VSSe [P3m1, No. 156] | PBE+D3(BJ) | mean atomic volume 17 Å^3/atom
CoNiAs₂ [Pmma, No. 51] | DFT (PBEsol) | mean atomic volume 14 Å^3/atom
RhPt₃ [Pm-3m, No. 221] | PET-OMat-S (machine-learned potential) | mean atomic volume 15 Å^3/atom
Ni3S2 [R32] | revPBE | mean atomic volume 14 Å^3/atom; vs measured: volume 13.50 Å³/atom (diffraction)
ordered NiPdGe₀.₅Si₁.₅ [Pm, No. 6] | DFT (PBEsol) | mean atomic volume 14 Å^3/atom
In2SeS [R3m] | PET-MAD-S 1.6+D3(BJ) (machine-learned potential) | mean atomic volume 28 Å^3/atom
B₂CTe [R3m, No. 160] | rev-vdW-DF2 | mean atomic volume 13 Å^3/atom
rock-salt ZnO | DFT (PBEsol) | mean atomic volume 10 Å^3/atom; vs measured: ZnO (P63mc): volume 11.80 Å³/atom (diffraction)
ordered Hg₀.₄Mg₀.₆S₀.₈Se₀.₂ [R3m, No. 160] | RPBE | mean atomic volume 27 Å^3/atom
Mo2S3Se [P21/m] | DFT (LDA) | mean atomic volume 18 Å^3/atom
OsRuAl₄ [C2/m, No. 12] | DFT (PBE) | mean atomic volume 14 Å^3/atom
ordered Sn₀.₇₅Si₀.₂₅O₂ [Pmmm, No. 47] | rigid-ion Morse (force field) | mean atomic volume 11 Å^3/atom
Ni₄P₂SbAsS₄ [P1, No. 1] | DFT (PBE) | mean atomic volume 15 Å^3/atom
γ-Ge3N4 [Fd-3m] | DFT (PBE) | mean atomic volume 10 Å^3/atom
Co2NiPtSi8 [P2/m] | PET-OMat-S (machine-learned potential) | mean atomic volume 14 Å^3/atom
Ag₉GaSn₂ [P-3m1, No. 164] | DFT (r2SCAN) | mean atomic volume 18 Å^3/atom
Hf₃SiO₈ [Immm, No. 71] | DFT (r2SCAN) | mean atomic volume 11 Å^3/atom
alpha-Ge | SCAN | mean atomic volume 23 Å^3/atom; vs measured: volume 22.63 Å³/atom (diffraction)
InGaAlSb₃ [Imm2, No. 44] | PET-OMat-S+D3(BJ) (machine-learned potential) | mean atomic volume 31 Å^3/atom
Li₄Mg₈GaAg₃ [Pm-3m, No. 221] | DFT (PBE) | mean atomic volume 19 Å^3/atom
ordered GaSb₀.₇P₀.₁As₀.₂ [Pm, No. 6] | DFT (PBEsol) | mean atomic volume 26 Å^3/atom
K2La2ZrSn3O12 [I4mm] | SevenNet-0 (machine-learned potential) | mean atomic volume 14 Å^3/atom
Y₃GaAlN₅ [Cm, No. 8] | DFT (PBEsol) | mean atomic volume 12 Å^3/atom
ordered Mg₀.₇₅Cd₀.₂₅O [P-43m, No. 215] | PBE+D3(BJ) | mean atomic volume 13 Å^3/atom